DFT results

compound & symmetry & functional & remark & atomic volume [A^3/atom] & measured \\
\hline
TaRuRh$_2$ & Cmcm & GGA-PBEsol & - & 14.3 & - \\
Hg$_3$Mg$_6$Se$_4$S$_2$Te$_3$ & Cm & HSE06 hybrid DFT & - & 28.5 & - \\
Pt6Ni5P & Immm & r2SCAN meta-GGA & - & 13.2 & - \\
La$_2$Cu$_2$O$_5$ & C2/m & GGA-PBEsol & - & 13.8 & La2Cu2O5 (Pbam): volume 12.53 Å³/atom (diffraction) \\
Rb2WBr6 & Fm-3m & r2SCAN meta-GGA & - & 32.2 & volume 32.06 Å³/atom (diffraction) \\
Cd$_3$MnS$_2$Se$_2$ & C2/m & vdW-DF2 & - & 23.5 & - \\
Mn$_4$PSb$_2$As & Pm & r2SCAN meta-GGA & doubtful: it relaxed to a cell whose proportions differ from the given one's by over 8% & 19.2 & - \\
Mg3HgSe3Te & Pm & SCAN+rVV10 & - & 28.0 & - \\
Mo$_2$Ru$_3$Ni & P-6m2 & r2SCAN meta-GGA & doubtful & 13.9 & - \\
Cd$_2$Zn$_2$S$_3$Se & Cm & SOGGA11 & - & 24.9 & - \\
Ag$_6$Te$_2$Se$_6$BrCl & R3m & PET-OMAD-S (machine-learned potential) & - & 27.2 & - \\
CoAl$_3$ & P6$_3$/mmc & GGA-PBEsol & - & 13.8 & - \\
NbSn$_2$ & I4/mcm & SOGGA & - & 21.6 & NbSn2 (Fddd): volume 22.12 Å³/atom (diffraction) \\
CrMoRu$_6$ & P-6m2 & DFT-LDA & - & 13.1 & - \\
ScTiPd$_3$Au$_4$ & Cm & GGA-PBEsol & - & 16.0 & - \\
NiSn2 & Pnma & MACE-MPA-0 (machine-learned potential) & - & 20.8 & - \\
TaNiAl$_6$ & C2 & r2SCAN meta-GGA & - & 14.9 & - \\
NiAgCuAl4 & Pm & EAM (force field) & doubtful: it relaxed to a cell whose proportions differ from the given one's by over 8% & 15.3 & - \\
Cs$_2$KLi$_3$Se$_3$O$_{12}$ & Imm2 & r2SCAN+D3(BJ)-ATM & - & 18.8 & - \\
MgHg$_2$ZnSe$_4$ & I-42m & DFT-LDA & - & 25.7 & - \\
orthorhombic TlO$_4$Cl & Pnma & HSE06 hybrid DFT & - & 18.0 & volume 17.02 Å³/atom (diffraction) \\
FeAl$_5$ & Pmma & GGA-PBEsol & - & 14.8 & - \\
RhCu$_4$Al$_5$ & P4/m & PET-MAD-S 1.6 (machine-learned potential) & - & 13.0 & - \\
Mn3GeC & I4/mcm & GGA-PBEsol & doubtful & 10.6 & volume 11.68 Å³/atom (diffraction) \\